Calculated properties

* hafnium tin oxide (HfSnO4) (P2/c, #13), neutral V_{Sn}: DFT (r2SCAN) change of the net moment by a vacancy 0.00 μB
* calcium scandium gallium oxide (Ca2ScGaO5) (Ima2, #46), (010) surface plane: DFT (r2SCAN) ionization potential 6.10 eV
* Ag3GeO4 (P-43n): DFT (r2SCAN) shear modulus 21 GPa, Young's modulus 60 GPa
* orthorhombic SrHfO3 (Pnma, #62): DFT (r2SCAN) volume 13.7 Å³ per atom
* alpha-Ni2SiO4: DFT (r2SCAN) theoretical least direct gap 2.71 eV
* Sr5Ti2N6 (P-1), (001) surface: DFT (r2SCAN) ionization potential 2.06 eV
* Y2O2Se (P-3m1, #164): DFT (r2SCAN) bulk modulus 118 GPa
* LiTi7Al24 intermetallic (P4/mmm, #123), (212) surface plane: DFT (r2SCAN) surface energy 1.70 J/m²
* strontium calcium manganese oxide (SrCaMnO4) (I4mm, #107), neutral V_{O}, O-rich limit: DFT (r2SCAN) defect formation energy 2.84 eV
* HfZr4C4 (P-1), (113) surface: DFT (r2SCAN) surface energy 1.88 J/m²
* yttrium copper silicide (YCuSi2) (Cmcm, #63): DFT (r2SCAN) bulk modulus 114 GPa
* CuPt-ordered GaAlAs2 (R3m), (11-20) surface: DFT (r2SCAN) surface energy 0.79 J/m²
* lanthanum chromium oxide (La2CrO6) (C2/c, #15): hybrid DFT (HSE06) complexity factor of the electrons in HSE06 1.9, electron mass in HSE06, in the lightest direction 2.14 mₑ, electron mass in HSE06, in the heaviest direction 19.12 mₑ, least vertical distance from the electrons' band to the next, near its edge, in HSE06 0.00 eV, assured complexity factor of the electrons in HSE06 1.7, assured density-of-states mass of the electrons in HSE06 4.34 mₑ
* barium gallium arsenide (BaGa2As2) (P2_1/c, #14): r2SCAN+rVV10 density 5.56 g/cm³, energy above competing phases -31 meV/atom, cohesive energy 3.69 eV/atom [experiment: BaGa2As2 (phase not stated): density 5.53 g/cm³ (200 K, calculated from X-ray cell)]
* Rb2HgCl2F2 (I4/mmm, #139): optB86b-vdW density 4.58 g/cm³, energy above competing phases -23 meV/atom
* Ho5Tl3 intermetallic (P6_3/mcm, #193), (10-12) surface plane: DFT (r2SCAN) work function 3.71 eV
* calcium copper hafnium sulfide (Ca2Cu2HfS5) (C2/m, #12): hybrid DFT (HSE06) net moment 0.00 μB per atom
* (C6H13N2)(H2AsO4)·H2O (P-1, #2): DD-r2SCANH with spin-orbit coupling theoretical band gap 7.84 eV
* SrAgTeF (P4/nmm, #129): DFT (r2SCAN) energy of formation -2.15 eV per atom
* scandium telluride (Sc2Te3) (R-3m, #166): r2SCAN+rVV10 volume 30.0 Å³ per atom [experiment: Sc2Te3 (Fddd): volume 29.41 Å³/atom (298 K, diffraction)]
* barium bismuth oxide (Ba2Bi2O5) (P2_1/c, #14), (100) surface plane: r2SCAN+rVV10 ionization potential 5.01 eV
* palladium boride (Pd13B2) (P-1, #2), (111) surface plane: RPBE surface energy 1.24 J/m²
* (0001) D8₈ Mn5Si3 surface: RPBE adsorption energy of H by RPBE -0.65 eV
* lanarkite (Pb2O(SO4)): hybrid DFT (HSE06) theoretical least direct gap 4.50 eV, theoretical band gap with spin-orbit coupling 4.16 eV
* Ca3Cu4Sn4 intermetallic (Immm, #71), (013) surface plane: DFT (r2SCAN) surface energy 0.84 J/m²
* L12 ScGa3 (Pm-3m): DFT (r2SCAN) net moment 0.00 μB per atom
* SrAlSiN3 (P2_1, #4): HSE06 with spin-orbit coupling where it matters, at 300 K density-of-states mass of the electrons in HSE06 1.16 mₑ
* Li3Ir2Al4 (P-3m1): DFT (r2SCAN) bulk modulus 108 GPa
* PrPaO4 (I41/amd): DFT (r2SCAN) shear modulus 63 GPa, Young's modulus 172 GPa
* Tm2TeS2 (Immm, #71): a search for surface states (r2SCAN+rVV10) (remark: may differ on a face or cut of like energy; 4f levels left out) theoretical reach of empty surface states into the gap 0.00 eV, theoretical reach of filled surface states into the gap 0.00 eV, theoretical part of the gap that surface states fill 0.00 eV
* Al2Si2O7 (C2/c, #15): r2SCAN, of the electrons alone, at long wavelengths refractive index 1.646, birefringence 0.014 [experiment: Al2Si2O7 (high-pressure phase): refractive index 1.757 (at 589 nm, mean index, synthesised above about 100 kbar, possible OH content)]
* (112) Ag16ScAl15Se8S24 surface (P1, #1): DFT (r2SCAN) surface energy 0.52 J/m²